Simulation summary

formula, space group, functional, result, experiment
orthorhombic PdNa2Te2, "Cmc21, #36", r2SCAN+rVV10, average volume of sodium atoms by Bader partitioning 10.3 Å3; average volume of palladium atoms by Bader partitioning 25.7 Å3; average volume of tellurium atoms by Bader partitioning 43.9 Å3, -
orthorhombic Zn5Pd3Sr2, "Ibam, #72", r2SCAN, Sr-site V_zz 1.37 ×10²¹ V/m²; η of the EFG at Sr 0.43; modulus of the strontium nuclear quadrupole coupling e²Qq/h 10.1 MHz; highest ν_NQR(Sr) 1.66 MHz, -
ZrNi, Pmma, r2SCAN, average volume per atom 16.4 Å3/atom, ZrNi (Cmcm): volume 16.65 Å³/atom (diffraction)
KTlSnSe2, C2/m, r2SCAN+rVV10 shifted to the HSE06 gap, refractive index at 589 nm at 7° to the c axis 2.88; refractive index at 589 nm for light polarized along b 2.88; 589 nm index of refraction with vibration direction approximately normal to (100) 3.07, -
tetragonal ZnIr3Sc4, "I4/mmm, #139", r2SCAN, K_0 151 GPa, -
tetragonal Pd9ZrMg2, "P4/mmm, #123", r2SCAN, formation energy -0.60 eV/atom, -
tetragonal BiYO2F2, "P-4m2, #115", r2SCAN, energy spacing of the two uppermost valence bands 1.82 eV, -
rhombohedral AlNaSbH, "R-3m, #166", r2SCAN + SOC, valence-band spin splitting Δ_v 0.00 meV; valence-band spin-splitting strength α_v 0.00 eV Å; spin-splitting energy ΔE (CB) 0.00 meV; SOC-induced spin-splitting parameter α (conduction band) 0.00 eV Å, -
monoclinic C5H4CdN2O5, "P21/c, #14", r2SCAN+rVV10, energy above the convex hull 119 meV per atom; atomisation energy per atom 5.04 eV/atom; D_calc 2.97 g/cc, -
triclinic V3TeI4Br3, "P1, #1", r2SCAN+U+rVV10, calculated band-gap energy 0.59 eV, -
monoclinic TlBa3Br, "P21/m, #11", r2SCAN+rVV10, Tl-site V_zz -17.5 ×10²¹ V/m²; η of the EFG at Tl 0.14; Br-site V_zz -2.73 ×10²¹ V/m²; η of the EFG at Br 0.43; modulus of the bromine nuclear quadrupole coupling e²Qq/h 20.4 MHz; highest ν_NQR(Br) 10.5 MHz, -
Sr3ZrTi2O9, P-3m1, r2SCAN, K/μ 1.63; longitudinal wave velocity 7.91 km/s; transverse speed of sound 4.60 km/s; Debye-averaged speed of sound 5.10 km/s; Θ_D 651 K; theoretical minimum κ_L 1.8 W/m-K, -
hexagonal Ti3GeC2, "P63/mmc, #194", r2SCAN, mean imaginary part of the interband dielectric function from 800 to 2500 nm 27, -
Zr21S8, I4/m, r2SCAN, calculated band-gap energy 0.00 eV, -
moganite-type AlPO4, -, r2SCAN, "effective hole mass along a direction 14° from the a axis 5.3 m₀; m*_h,b 12 m₀; hole effective mass at 14° from the c* axis 19 m₀", -
rhombohedral PdSe, "R3m, #160", r2SCAN, shear modulus G 33.2 GPa; Young's modulus 89.7 GPa; Poisson coefficient 0.35; D_calc 8.01 g/cc; bulk modulus of elasticity 102 GPa; universal anisotropy 0.31, PdSe (P42/m): density 7.8 g/cm³